{"compound": "Li2PbTiSe4", "space_group": "Pmm2", "method": "revPBE", "remark": "doubtful: it includes the strain energy of another functional's geometry", "formation energy from the elements [eV atom⁻¹]": -0.87}
{"compound": "ordered PbS₀.₈Te₀.₂", "space_group": "I4̄m2", "method": "PET-OMat-S (machine-learned potential)", "formation energy from the elements [eV atom⁻¹]": -0.36}
{"compound": "HfTiO4", "space_group": "P21/m", "lab value": "HfTiO4 (orthorhombic alpha-PbO2 type, disordered, Pbcn): formation enthalpy = -2034 kJ/mol (powder, 298 K, oxide-melt solution calorimetry with tabulated oxide enthalpies)", "method": "PBE", "formation energy from the elements [eV atom⁻¹]": -3.25}
{"compound": "Ga4P3Bi", "space_group": "P-4m2", "method": "SevenNet-l3i5 (machine-learned potential)", "formation energy from the elements [eV atom⁻¹]": -0.26}
{"compound": "Cu2AgSn", "space_group": "Fm-3m", "method": "rSCAN", "remark": "doubtful: it includes the strain energy of another functional's geometry", "formation energy from the elements [eV atom⁻¹]": 0.10}
{"compound": "LiCr₃Zn₂O₈", "space_group": "R3̄m", "method": "PBE+U", "formation energy from the elements [eV atom⁻¹]": -2.09}
{"compound": "TiSiC₂", "space_group": "Pm", "method": "r2SCAN", "remark": "doubtful: it includes the strain energy of another functional's geometry", "formation energy from the elements [eV atom⁻¹]": -0.25}
{"compound": "InAgSe", "space_group": "P4/mmm", "method": "optB86b-vdW", "remark": "doubtful: it includes the strain energy of another functional's geometry", "formation energy from the elements [eV atom⁻¹]": 0.10}
{"compound": "spinel ZnGa₂O₄", "method": "MACE-MPA-0 (machine-learned potential)", "formation energy from the elements [eV atom⁻¹]": -1.94}
{"compound": "ThCr2Si2-type LaCo₂Si₂", "method": "WC", "remark": "doubtful: it includes the strain energy of another functional's geometry", "formation energy from the elements [eV atom⁻¹]": -0.74}
{"compound": "ZnSnO₃", "space_group": "Cm", "method": "PBE", "formation energy from the elements [eV atom⁻¹]": -1.26}
{"compound": "NaLaZr2O6", "space_group": "Pmma", "system": "Pmma order with 33% unlike pairs", "method": "PBEsol", "formation energy from the elements [eV atom⁻¹]": -3.31}